[SevenNet-l3i5 (machine-learned potential)] L12 Fe3Ge: average volume per atom = 12.2 Å³/atom [observed: Fe3Ge (P63/mmc): volume = 12.21 Å³/atom (diffraction)]
[PET-MAD-S 1.6 (machine-learned potential)] Cd6STe5 (P-4m2): average volume per atom = 33.4 Å³/atom
[LDA] Ga3AlP2As2 (Pm), -1.6% biaxial strain in the (001) plane: average volume per atom = 20.5 Å³/atom
[GFN1-xTB (tight binding)] W7Mo (P-4m2), -3% uniaxial strain along [110]: average volume per atom = 17.7 Å³/atom
[PET-OMat-S (machine-learned potential)] HfZr5N6 (P2/m), -1.2% biaxial strain in the (001) plane: average volume per atom = 11.9 Å³/atom
[PBE] Fe2Co2PtNi7 (Pmm2), +3% biaxial strain in the (001) plane: average volume per atom = 11.7 Å³/atom
[SevenNet-l3i5 (machine-learned potential)] PdCoNi6 (P4/mmm): average volume per atom = 11.4 Å³/atom
[PBEsol] IrMoO5 (Amm2), +0.8% biaxial strain in the (001) plane: average volume per atom = 13.1 Å³/atom
[PBEsol] InGaAl2P4 (R3m), +0.75% uniaxial strain along [0001]: average volume per atom = 21.6 Å³/atom
[PBE] Hg2AsF (R3m): average volume per atom = 26.8 Å³/atom
[LDA] VSTe (P-3m1) (remark: doubtful): average volume per atom = 19.9 Å³/atom
[LDA] Sc2O2Se (I-4m2): average volume per atom = 15.4 Å³/atom
[PBEsol] SnS2 (I4/m): average volume per atom = 26.5 Å³/atom
[PET-OMat-S (machine-learned potential)] HfVTi2Si4 (Pmm2): average volume per atom = 15.3 Å³/atom
[LDA] MnGeO4 (Cmmm) (remark: not the ground state): average volume per atom = 9.1 Å³/atom
[rev-vdW-DF2] PbSi3C2Ge2 (P3m1), at 6 GPa: average volume per atom = 15.6 Å³/atom